DFT results

With PBE, we obtain for LaScO3 (space group P3m1) a formation enthalpy of -3.31 eV atom⁻¹. With PBE, we obtain for BaPbTiSnO6 (space group Imm2) a lattice parameter a of 5.516 Å, a cell parameter along the b axis of 5.572 Å, a lattice constant c of 9.849 Å, a D_calc of 6.661 g/cm³ and an average nearest-neighbor distance of 2.064 Å. Calculations on TaNbSe8 (space group P422) (+2.4% biaxial strain in the (001) plane, other dimensions held) with PBE yield a near-Fermi-level density of states (DOS, window half-width ≈ 0.2 eV) of 0.281 states/eV per atom, an energy relative to the unstrained structure of 9.547 meV atom⁻¹ and an average in-plane normal stress (+ tensile, − compressive) of 2.630 GPa. Calculations on Sn2Si4C5Ge (space group Cm) with rev-vdW-DF2 yield a volume per atom of 14.0 Å3/atom. Calculations on Pb2ZrHfO6 (space group Amm2) with PBE0 yield a computed electronic band gap of 3.94 eV. Calculations on Mg2ZnS3 (space group P-3m1) with SevenNet-0 (machine-learned potential) yield a formation enthalpy of -1.11 eV atom⁻¹. With HSE06@PBE, we obtain for Li8GeO6 (space group P6_3cm) ([1-100] axis strained by +1%, remaining dimensions unchanged) a computed direct band gap of 5.375 eV. Calculations on AlInN2 (space group P-4m2) (at the lattice parameters of ScInN2) with GW (G₀W₀@PBEsol) yield a computed direct band gap of 0.979 eV. In the lab, Al0.5In0.5N (alloy, wurtzite, P63mc) shows an optical gap of 2.56 eV (film, sputtered on sapphire, degenerate n-type 10^20-10^21 cm-3, Burstein-Moss shifted). Calculations on LiMn2AsO6 (space group Cmm2) with PBE+U yield a lattice parameter a of 7.474 Å, a cell parameter along the b axis of 7.551 Å and a lattice constant c of 3.922 Å. Calculations on GeSi5N8 (space group I-4) (ε_biax = +1.6% in the (001) plane, all other strains zero) with PBEsol yield an energy relative to the unstrained structure of 8.333 meV atom⁻¹ and an average in-plane normal stress (+ tensile, − compressive) of 8.455 GPa. With rSCAN, we obtain for AuCuIn8 (space group C222) a computed electronic band gap of 0.00 eV. Calculations on AuIn8Sb (space group C222) with PBEsol yield a formation enthalpy of -0.04 eV atom⁻¹. With WC, we obtain for LiPSe2 (space group P4/mmm) a formation enthalpy of -0.44 eV atom⁻¹. Calculations on NbW3S7Se (space group Pm) (biaxially strained by +1% in the (001) plane) with PBE+D3(BJ) yield a volume per atom of 18.2 Å3/atom. With PBEsol, we obtain for a sheet of SeMoO6 an average nearest-neighbor distance of 1.728 Å, a thickness d from the bottommost to the topmost atom of 6.700 Å, a lattice parameter a of 3.523 Å, a cell parameter along the b axis of 3.839 Å and an average Se-site bond length (5 nearest neighbors) of 1.907 Å. Calculations on Ti2Ta2NbVC6 (space group Amm2) (-1.5% uniaxial strain along [001]) with LDA yield a computed electronic band gap of 0.00 eV. With PET-OMAD-S (machine-learned potential), we obtain for SnSiC2 (space group R3m) (remark: without LO-TO splitting) a highest optical phonon frequency at Γ of 790 cm-1. Calculations on Na5Cl4Br (space group I4/mmm) with PET-OMat-S (machine-learned potential) yield a bulk modulus K of 22 GPa. Calculations on TaSbO5 (space group Amm2) with MACE-MPA-0+D3(BJ) (machine-learned potential) yield a G_VRH of 79.71 GPa, an E_VRH of 209.6 GPa, a Hill-averaged Poisson ratio of 0.315, a polycrystalline longitudinal sound velocity of 6.760 km/s, a transverse sound velocity vt of the polycrystalline aggregate of 3.514 km/s and a θD from elastic constants of 485.1 K. With PBE0@PBE, we obtain for K2SnGeCl6 (space group Pm) a computed direct band gap of 4.773 eV. Calculations on MgGeV2O8 (space group Amm2) with PBE yield a hole effective mass (harmonic mean over directions) of 1.675 m_e. Calculations on Mo2W3N5 (space group P-6m2) with LDA yield a near-Fermi-level density of states (DOS, window half-width ≈ 0.2 eV) of 0.576 states/eV per atom. With PBE+U, we obtain for Pt2V2O7 (space group Fd-3m) a largest atomic spin magnetic moment of 1.950 μB. With PBE, we obtain for CoCu (space group P6_3/mmc) ([1-100] axis strained by +1.6%, remaining dimensions unchanged) a near-Fermi-level density of states (DOS, window half-width ≈ 0.2 eV) of 0.992 states/eV per atom, an average band velocity magnitude at EF of 3.202 10⁵ m/s, a spin polarization near the Fermi level of -65.53 % and a largest atomic spin magnetic moment of 1.584 μB. Calculations on stishovite (silica) with LDA (remark: doubtful: it includes the strain energy of another functional's geometry) yield a formation enthalpy of -3.16 eV atom⁻¹. As measured, SiO2 (P42/mnm) has a formation enthalpy of -874.4 kJ/mol, or -3.0207 eV/atom (stishovite, 298 K). Calculations on SnSi7C8 (space group R3m) with PET-MAD-S 1.6 (machine-learned potential) yield a bulk modulus K of 196 GPa. With optB88-vdW, we obtain for IrGe (space group Pnma) (biaxially strained by -0.5% in the (001) plane) a volume per atom of 16.3 Å3/atom. When unstrained IrGe (Pnma) is measured, the volume is 15.37 Å³/atom (diffraction). With PBEsol, we obtain for anti-NiAs-type niobium nitride (biaxially strained by +1.6% in the (0001) plane) a near-Fermi-level density of states (DOS, window half-width ≈ 0.2 eV) of 0.229 states/eV per atom, an average band velocity magnitude at EF of 4.777 10⁵ m/s, an energy relative to the unstrained structure of 11.86 meV atom⁻¹ and an average in-plane normal stress (+ tensile, − compressive) of 11.19 GPa. Calculations on cubic potassium germanium iodide with PET-OMat-S (machine-learned potential) yield a bulk modulus K of 21 GPa. With PBE+U, we obtain for Ruddlesden-Popper SrGd2Al2O7 a volume per atom of 11.6 Å3/atom. Calculations on β-NiMn with PBEsol yield a volume per atom of 11.9 Å3/atom. Experimentally, NiMn (Pm-3m) has a volume of 13.23 Å³/atom (diffraction). Calculations on BaSrZr2O6 (space group Pmm2) with r²SCAN+rVV10 yield a me* of 0.61 m_e.